First-principles data

CdLaAg2 (space group R-3m) / PBEsol / volume: 22.8 Å^3/atom
C3Si2 (space group I41/amd, tetragonal) / MACE-MPA-0 (machine-learned potential) / volume: 9.3 Å^3/atom
Mg3ZnSi2 (space group Pn-3m) / HISS / volume: 20.1 Å^3/atom
YNi4Sn (space group Cmmm, orthorhombic) / PBEsol / volume: 14.8 Å^3/atom
TiPS (space group Immm, orthorhombic) / PBEsol / volume: 14.8 Å^3/atom
ScTiCu (space group P4/nmm, tetragonal) / r2SCAN+SOC / volume: 17.4 Å^3/atom
Ba2Au2In (space group Immm, orthorhombic) / HSEsol / volume: 29.7 Å^3/atom
Ru5Ga (space group Cmmm) / PBEsol / volume: 13.6 Å^3/atom
carbonyl sulfide (space group R3m, rhombohedral), at 3 GPa / MACE-MPA-0+D3(BJ) (machine-learned potential) / volume: 18.7 Å^3/atom
In2GaAlN4 (space group P3m1, trigonal) / PBEsol / volume: 13.1 Å^3/atom
indium vanadate (space group I41/a, tetragonal) / PBEsol / volume: 10.9 Å^3/atom; vs measured: InVO4 (Cmcm): volume 13.53 Å³/atom (diffraction)
Cd2HgSeTe2 (space group P3m1, trigonal) / PET-OMAD-S (machine-learned potential) / volume: 32.3 Å^3/atom
LaNi3Si (space group P4mm, tetragonal) / r2SCAN / volume: 15.7 Å^3/atom
Mg3ZnO4 (space group P-6m2, hexagonal), +2% uniaxial strain along [11-20] / vdW-DF-cx / volume: 11.5 Å^3/atom
YHBrI (space group P63mc, hexagonal), -1% uniaxial strain along [0001] / rVV10 / volume: 24.4 Å^3/atom
Cd4Zn3S5Te2 (space group R3m, rhombohedral), at 1.5 GPa / Stillinger-Weber (force field) / volume: 24.3 Å^3/atom
LuAlTa2O8 (space group Imm2, orthorhombic) / PBEsol / volume: 11.5 Å^3/atom
SrGa4O7 (space group C2/c) / r2SCAN+D4 / volume: 14.1 Å^3/atom; vs measured: volume 14.11 Å³/atom (diffraction)
In2PBi (space group P3m1, trigonal) / PBEsol / volume: 31.2 Å^3/atom
SrHfV2O8 (space group C2/m, monoclinic), -1.5% uniaxial strain along [001] / r2SCAN / volume: 15.2 Å^3/atom
NiAs-type niobium monosulfide (space group P63/mmc, hexagonal) / optB88-vdW / volume: 15.8 Å^3/atom; vs measured: volume 15.42 Å³/atom (diffraction)
SrMg2N2 (space group P-3m1, trigonal) / r2SCAN / volume: 14.3 Å^3/atom
TaAu5 (space group C2/m, monoclinic) / PBEsol / volume: 17.1 Å^3/atom
PtGeS (space group Pca21) / PBEsol / volume: 16.8 Å^3/atom
LaFe2Ge2 (space group I4/mmm, tetragonal), -0.8% uniaxial strain along [100] / MACE-MPA-0 (machine-learned potential) / volume: 17.7 Å^3/atom
Ba2AgCu (space group R3m, rhombohedral), -2% biaxial strain in the (11-20) plane / r2SCAN / volume: 38.0 Å^3/atom
MgV2Se4 (space group C2/m, monoclinic) / HSE06 (remark: doubtful: a missing or small moment may come from starting with too little spin, or none) / volume: 18.9 Å^3/atom
NiAl2 (space group Cmmm, orthorhombic) / HSE06 / volume: 13.1 Å^3/atom
Ga2SiTe (space group I-42d, tetragonal) / PBEsol / volume: 25.5 Å^3/atom
Tl4CuAg3S4 (space group I-42m, tetragonal) / rVV10 / volume: 23.6 Å^3/atom
HfGeSe4 (space group I41/a, tetragonal) / PBEsol / volume: 22.3 Å^3/atom
Ca4SeS2Te (space group Pmmm, orthorhombic) / BEEF-vdW / volume: 27.1 Å^3/atom